{"compound": "vacancy-ordered double perovskite cesium hexachloroplatinate", "space_group": "Fm3̄m", "system": "-0.75% biaxial strain in the (001) plane", "experiment": "unstrained Cs2PtCl6 (Fm-3m): optical gap 2.16 eV (powder)", "method": "HSE06@PBE", "calculated band gap E_g [eV]": 3.37}
{"compound": "PtNiGeSi", "space_group": "Pmn2₁", "system": "-1.2% biaxial strain in the (001) plane", "method": "GGA-PBEsol", "calculated band gap E_g [eV]": 0.00}
{"compound": "Ta₂NbWO₈", "space_group": "Imm2", "system": "-0.8% biaxial strain in the (001) plane", "method": "GGA-PBEsol", "calculated band gap E_g [eV]": 0.00}
{"compound": "hafnium silicate (HfSiO₄)", "space_group": "P2", "experiment": "HfSiO4 (amorphous): band gap 6.0 eV", "method": "HSE06@PBE", "calculated band gap E_g [eV]": 6.48}
{"compound": "ordered In₀.₅Ga₀.₅P₀.₅As₀.₅", "space_group": "P3m1", "system": "-1.2% biaxial strain in the (0001) plane", "method": "r²SCAN", "calculated band gap E_g [eV]": 0.33}
{"compound": "Cs2SeBr3I3", "space_group": "R3m", "method": "HSE06@PBE", "calculated band gap E_g [eV]": 1.91}
{"compound": "MgSnO₂", "space_group": "P2₁/m", "system": "+3.6% shear strain between [001] and [010]", "method": "r2SCAN+D3(BJ)", "calculated band gap E_g [eV]": 2.00}
{"compound": "zinc-blende GaSb", "space_group": "F-43m", "system": "-2.4% uniaxial strain along [001]", "experiment": "unstrained GaSb (zincblende, F-43m): band gap 0.67 eV (300 K)", "method": "GW (G₀W₀@PBE)", "calculated band gap E_g [eV]": 0.88}
{"compound": "Ga₃Sc₂Sb₅", "space_group": "Imm2", "system": "on the lattice of Ga3Al2Sb5", "method": "r²SCAN", "calculated band gap E_g [eV]": 0.56}
{"compound": "MoZrSe₄", "space_group": "P6̄m2", "system": "+2% biaxial strain in the (0001) plane, other dimensions held", "method": "LDA", "calculated band gap E_g [eV]": 0.00}
{"compound": "Pb2ZrTiO6", "space_group": "R3m", "system": "+0.5% biaxial strain in the (0001) plane", "method": "mBJ", "calculated band gap E_g [eV]": 3.20}
{"compound": "Zn2SSe", "space_group": "P-4m2", "system": "+1% biaxial strain in the (001) plane", "method": "GGA-PBEsol", "calculated band gap E_g [eV]": 1.53}
{"compound": "Sb2OS2", "system": "sheet, +2.4% uniaxial strain in its plane, at right angles to a shortest lattice vector", "method": "PBEsol+D3", "calculated band gap E_g [eV]": 1.85}
{"compound": "Mo₂Re₂ZnAl", "space_group": "Cm", "system": "+3.6% biaxial strain in the (100) plane, other dimensions held", "method": "GGA-PBEsol", "calculated band gap E_g [eV]": 0.00}
{"compound": "CsAuF₂", "space_group": "R3̄m", "method": "GGA-PBE", "calculated band gap E_g [eV]": 0.41}
{"compound": "trigonal tellurium", "space_group": "P3₂21", "system": "+1.6% uniaxial strain along [1-100]", "experiment": "unstrained Te (P3121): band gap 0.33 eV (298 K)", "method": "revPBE", "calculated band gap E_g [eV]": 0.29}